At the DFT (LDA) level, cubic Co₄Ti₃Fe in Im3̄m (remark: doubtful) shows a cell volume per atom of 12 Å³/atom.
According to CHGNet 0.3.0+D3(BJ) (machine-learned potential), SrSnO3 in Cmcm (-1.6% uniaxial strain along [100]) has a cell volume per atom of 13 Å³/atom. When unstrained SrSnO3 (Pnma) is measured, the volume is 13.13 Å³/atom (diffraction).